{"compound": "RuGa₂Al₆", "space_group": "P6̄2m", "method": "PET-OMat-S (machine-learned potential)", "lowest optical phonon at the zone centre (negative if imaginary) [cm⁻¹]": 99.82}
{"compound": "Sr₂RhGa", "space_group": "R3m", "method": "PBEsol+DMFT", "largest lasting moment of a d shell in the paramagnet [μB]": 0.053, "largest instantaneous moment of a d shell [μB]": 1.053, "mass enhancement of the quasiparticles": 1.026}
{"compound": "OsRuSe₄", "space_group": "P2₁/c", "method": "HSE", "calculated band gap [eV]": 0.77}
{"compound": "ordered K₂Se₀.₅Te₀.₅", "space_group": "R3̄m", "method": "GGA-PBEsol", "long-wavelength refractive index (mean over directions)": 1.863}
{"compound": "BaMgH₂O₂At₂", "space_group": "Cm", "method": "DSH", "calculated smallest direct gap [eV]": 4.577}
{"compound": "cesium arsenate", "space_group": "P6₃", "method": "HSE", "energy of formation [eV per atom]": -1.67, "observed": "Cs3AsO4 (phase not stated): formation enthalpy -1668.5 kJ/mol, or -2.1616 eV/atom (298.15 K)"}
{"compound": "chalcostibite copper antimony disulfide", "system": "uniaxial strain ε = +3% along [100]", "method": "r²SCAN", "remark": "without LO-TO splitting", "top optical phonon [cm⁻¹]": 335, "observed": "CuSbS2 (chalcostibite, Pnma): highest zone-centre phonon 335 cm⁻¹ (film, Raman)"}
{"compound": "SrMgAg₅", "space_group": "I4̄m2", "system": "uniaxial strain ε = +1.5% along [001]", "method": "r²SCAN", "lattice constant a [Å]": 7.236, "lattice constant c [Å]": 5.568, "density [g/cm³]": 7.419, "mean distance to the nearest neighbour [Å]": 2.846, "shortest distance from Sr to its first shell of neighbours [Å]": 3.133, "longest distance from Sr to its first shell of neighbours [Å]": 3.419}
{"compound": "Tl₂PbICl₃", "space_group": "Cm", "method": "GGA-PBEsol", "density [g/cm³]": 5.388, "mean distance to the nearest neighbour [Å]": 2.959, "lattice constant a [Å]": 16.25, "lattice constant b [Å]": 4.382, "lattice constant c [Å]": 8.389, "β of the conventional cell [°]": 118.8}
{"compound": "Zr₂SnS₅Se", "space_group": "P3m1", "system": "at 2 GPa", "method": "HSE06+D3(BJ)", "remark": "without LO-TO splitting", "top optical phonon [cm⁻¹]": 380}
{"compound": "3C-silicon carbide", "system": "+2.25% shear deformation between [110] and [001]", "method": "r2SCAN+D4", "calculated band gap [eV]": 1.58, "observed": "unstrained SiC (3C, F-43m): band gap 2.2 eV (bulk)"}
{"compound": "SnS2", "space_group": "R-3m", "method": "r2SCAN+rVV10", "highest zone-centre vibration of the computed cell [cm⁻¹]": 345.1}
{"compound": "ScGaAlN₃", "space_group": "I4mm", "system": "uniaxial strain ε = +0.8% along [001]", "method": "GGA-PBEsol", "volume [Å³ per atom]": 9.8}
{"compound": "Ag₄Li₂InGa", "space_group": "P4/mmm", "method": "HSE", "density of states within about 0.2 eV of the Fermi level [states/eV per atom]": 0.253}
{"compound": "Al₅PAs₂Sb₂", "space_group": "Imm2", "method": "PET-OMat-S (machine-learned potential)", "bulk modulus [GPa]": 61}
{"compound": "Ti₆PtTe₂", "space_group": "P6̄2m", "method": "mBEEF", "density of states within about 0.2 eV of the Fermi level [states/eV per atom]": 0.615}
{"compound": "Cr₂Co", "space_group": "Fd3̄m", "system": "ε_biax = -1% in the (111) plane", "method": "MEAM (force field)", "remark": "without LO-TO splitting", "top optical phonon [cm⁻¹]": 816}
{"compound": "RbCd2BO3Cl2", "space_group": "R32", "method": "GGA-PBEsol", "bulk modulus [GPa]": 23}
{"compound": "defect chalcopyrite CdGa2Te4", "space_group": "I-4", "method": "AM05", "remark": "doubtful: it includes the strain energy of another functional's geometry", "energy of formation [eV per atom]": -0.35}
{"compound": "ZnGeSe₂", "space_group": "P3m1", "method": "rev-vdW-DF2", "energy of formation [eV per atom]": -0.42}
{"compound": "TiPt2Al", "space_group": "Fm-3m", "method": "r²SCAN", "energy of formation [eV per atom]": -1.01}
{"compound": "BaCaZnIn", "space_group": "F4̄3m", "method": "SCAN+rVV10", "density of states within about 0.2 eV of the Fermi level [states/eV per atom]": 0.691, "mean Fermi velocity [10⁵ m/s]": 4.867}
{"compound": "LaIrGa5", "space_group": "P4/mmm", "method": "HSE03", "lowest optical phonon at the zone centre (negative if imaginary) [cm⁻¹]": 73.24}
{"compound": "Mg3Ge2ZnO6", "space_group": "Pm", "method": "rVV10", "volume [Å³ per atom]": 12.5}